| compound | space group | system | theory | remark | result | experimental value |
|---|---|---|---|---|---|---|
| YLuCl6 | C2 | - | DFT-PBE | - | direction-averaged hole mass m_h (harmonic mean) 1.545 m_0 | - |
| Ga2Al3B3N8 | Pm | - | DFT-PBEsol | - | a-axis length 5.139 Å; unit cell dimension b 2.907 Å; c-axis length 9.466 Å; density 4.284 g/cm^3; ⟨d_NN⟩ 1.702 Å; lattice angle β of the conventional cell 90.03 deg | - |
| ScInO3(100) surface | C2/m | 17.3 Å thick layer | DFT-PBE | - | ⟨d_NN⟩ 2.081 Å; z_max − z_min of the slab's atomic positions 15.91 Å; shortest interatomic distance d_min 2.001 Å | - |
| HfZrC2(010) surface | Pmmn | 9.3 Å thick layer | DFT-PBEsol | - | electronic DOS in a window of about ±0.2 eV centered on the Fermi energy 0.152 states/eV per atom | - |
| Zr3C | P6322 | - | DFT-r2SCAN | - | formation energy per atom -0.48 eV per atom | - |
| MgZnGeO4 | Imma | - | DFT-PBEsol | - | formation energy per atom -2.03 eV per atom | - |
| Ni2MnFe(110) surface | P4/mmm | 7.4 Å thick layer | DFT-PBE | doubtful | specific surface energy 1.98 J/m2 | - |
| K2PbP3 | R-3m | - | DFT-PBEsol | doubtful: it includes the strain energy of another functional's geometry | KPb2–KP2 mixing energy (Fd-3m endmembers as reference) 0.428 meV/atom | - |
| NbMnP | Pnma | (010) surface, 3.6 Å film | DFT-PBEsol | - | total magnetic moment per atom 0.47 Bohr magnetons per atom | - |
| Au3AgIn | P3m1 | (11-20) surface, 6.9 Å film | DFT-PBEsol | - | E_vac − E_F 4.72 eV | - |
| HfCl4 | P2/c | - | DFT (LDA) | - | volume 24.3 Å3/atom | volume 27.35 Å³/atom (diffraction) |
| CaBe2Ge2(100) surface | P4/nmm | 8.1 Å thick layer | DFT-PBE | - | E_vac − E_F 4.01 eV | - |
| Ga4AlPAs4(100) surface | Imm2 | 4.0 Å thick layer | DFT-r2SCAN | - | specific surface energy 0.63 J/m2 | - |
| Hf2ReIr | Fm-3m | neutral Ir-on-Re antisite, 32-atom cell, from the pure elements | SevenNet-0 (machine-learned potential) | - | E_f -1.13 eV | - |
| MnAsS3 | - | two-dimensional crystal | DFT-r2SCAN | not the ground state | electronic DOS in a window of about ±0.4 eV centered on the Fermi energy 0.488 states/eV per atom; spin polarisation of the electronic states near the Fermi level 0.28 % | - |
| Cd2SSe | P-4m2 | I-on-S substitution, +3% biaxial strain in the (001) plane, 1/8 doping | DFT-PBEsol | - | a-axis length 4.341 Å; c-axis length 5.864 Å; average distance from the dopant site to its 4 nearest neighbors 3.006 Å; atomic volume change ΔΩ/Ω_0 3.080 % | - |
| chalcopyrite-type CuPN2(110) surface | - | 6.2 Å thick layer | PBE+D3(BJ) | - | conduction band minimum below the vacuum level 4.05 eV | - |
| In2CO | P-6m2 | (11-20) surface, 3.9 Å film | DFT-PBEsol | - | ionization energy 4.83 eV | - |
| wurtzite gallium antimonide | P63mc | - | PET-OMat-S+D3(BJ) (machine-learned potential) | - | formation energy per atom -0.08 eV per atom | GaSb (ZnS type, F-43m): formation enthalpy -41.7 kJ/mol (298 K) |
| WGeSi(010) surface | Cmcm | 4.0 Å thick layer | PW91 | - | E_vac − E_F 4.33 eV | - |
| BiSbI6 | R3 | - | PET-OMat-S+D3(BJ) (machine-learned potential) | - | elastic constant C44 5.82 GPa; ν_VRH 0.239 | - |
| WTi3N4 | P-3m1 | neutral vacancy on the N sublattice (next to 6 Ti), 32-atom host supercell, chemical potentials taken from the elemental phases | DFT-PBE | doubtful: it includes the strain energy of another functional's geometry | E_f 3.44 eV | - |
| NiFe | - | thin (101)-oriented layer, ≈10-Å-thick layer, film plane {111} in the underlying cubic frame | DFT-PBE | - | calculated band gap 0.00 eV | - |
| ZrNbCN | P3m1 | - | DFT-PBE | - | electronic DOS in a window of about ±0.2 eV centered on the Fermi energy 0.195 states/eV per atom | - |
| hexagonal diamond silicon(0001) surface | - | H-terminated 6.4 Å slab | DFT-PBEsol | - | conduction band minimum below the vacuum level 3.40 eV | - |
| CsRbO2 | Imm2 | - | HSE06@PBE | - | calculated band gap 3.44 eV | - |
| NbCrAlC(11-20) surface | P-6m2 | 4.5 Å thick layer | DFT-r2SCAN | - | electronic DOS in a window of about ±0.2 eV centered on the Fermi energy 0.775 states/eV per atom | - |
| WSSe | R3m | - | DFT-r2SCAN | doubtful: it includes the strain energy of another functional's geometry | formation energy per atom -0.76 eV per atom | - |
| MnP-type molybdenum monoarsenide(100) surface | Pnma | 9.1 Å thick layer | DFT-PBE | - | electronic DOS in a window of about ±0.2 eV centered on the Fermi energy 0.814 states/eV per atom | - |
| SnSiC2 | R3m | - | GLLB-SC | - | direction-averaged hole mass m_h (harmonic mean) 0.406 m_0 | - |
| In3P2Sb | Imm2 | (100) surface, 8.6 Å film | DFT-PBEsol | - | conduction band minimum below the vacuum level 3.92 eV | - |
| ZrSe2 (zirconium diselenide) | P63/mmc | - | DFT (LDA) | - | calculated band gap 0.00 eV | ZrSe2 (P-3m1): band gap 1.2 eV |